compound  space group  system  method  result  experiment
Sc5Ni2Sb  I4/mcm, tetragonal  -  r2SCAN meta-GGA  mean atomic volume 19.8 Å³/atom  -
Sc14Sn4B18N3  P-3m1, trigonal  -  DFT (PBEsol)  mean atomic volume 12.0 Å³/atom  -
CsGaF3  Fm-3m, cubic  -  r2SCAN+rVV10  E_f -2.81 eV atom⁻¹  -
Co2Ni5Si  P4/mmm  -  r2SCAN meta-GGA  E_f -0.20 eV atom⁻¹  -
K2Nb4Mo2O17(0001) surface  P-3m1, trigonal  slab: large  the study of adsorption in HSE06+D4 (starting from r2SCAN's structures)  HSE06-D4 adsorption energy of OH 2.51 eV  -
NiPt  Fd-3m, cubic  -  r2SCAN meta-GGA  E_f -0.07 eV atom⁻¹  NiPt (P4/mmm): formation enthalpy -19 kJ/mol (298 K, calorimetry)
Sr3Zn2Sn2  Immm, orthorhombic  -  r2SCAN meta-GGA  E_f -0.60 eV atom⁻¹  -
PdGe7V8O32  Fmm2  -  r2SCAN+U  theoretical density 5.50 g cm⁻³; E_compound − E_competing phases 19 meV atom⁻¹  -
Li3Mn3O8  R-3m  -  r2SCAN meta-GGA  energetic preference for ferromagnetism over the lowest-lying alternative ordering 7 meV per magnetic atom  -
Na3PO3S  R3c, rhombohedral  -  r2SCAN meta-GGA  mean atomic volume 14.9 Å³/atom  -
V2B3  Cmcm  no spin  r2SCAN meta-GGA  mean atomic volume 8.2 Å³/atom  V2B3 (Cmcm): volume 8.41 Å³/atom (diffraction)
calcite-type GaBO3  R-3c  F on O's site  the study of a defect in HSE06 (with r2SCAN's lattice and size correction)  HSE06 donor transition level of the dopant below the conduction-band minimum 0.33 eV; HSE06 acceptor ionisation energy of the defect, measured from the top of the valence band 5.92 eV; min(E_T − E_V, E_C − E_T) for the deepest defect level in HSE06 0.33 eV  -
NaAcMg4Zn12N12  P1, triclinic  -  r2SCANh  calculated band gap E_g 0.94 eV  -
Y2Se3 (yttrium(III) selenide)  C2/m, monoclinic  (131) surface plane  the study of adsorption in HSE06 (starting from r2SCAN's structures)  ΔE_S* (HSE06) -0.11 eV  -
SnGe2Si  I-42d, tetragonal  -  r2SCAN meta-GGA  net magnetization 0.00 μ_B/atom  -
Rb2Co3Ga13  Cmcm, orthorhombic  -  r2SCAN+rVV10  E_f -0.16 eV atom⁻¹  -